How well do first-principles methods describe O3-type NaCrO2?

Lattice constant a
- calculated, PBE: 3.022 Å
- calculated, PBEsol: 2.989 Å
- lab: 2.96 Å (CsCl2I type)
- lab: 2.968 Å (α-NaFeO2 type)

Curie-Weiss temperature
- calculated, r2SCAN+U: -118 K
- lab: -290 K

Formation energy
- calculated, r²SCAN: -2.288 eV/atom
- calculated, PBE: -1.904 eV/atom
- calculated, r2SCAN+rVV10: -2.332 eV/atom
- calculated, r2SCAN+U+rVV10: -2.279 eV/atom
- calculated, HSE06: -2.178 eV/atom
- calculated, r2SCAN+U: -2.273 eV/atom
- lab: -875.3 kJ/mol, or -2.268 eV/atom (formation enthalpy, 298 K)

Lattice constant c
- calculated, PBE: 15.98 Å
- calculated, PBEsol: 15.79 Å
- lab: 15.965 Å (O3-type layered, 300 K, hexagonal setting, synchrotron powder XRD)
- lab: 15.968 Å
- lab: 15.9 Å (CsCl2I type)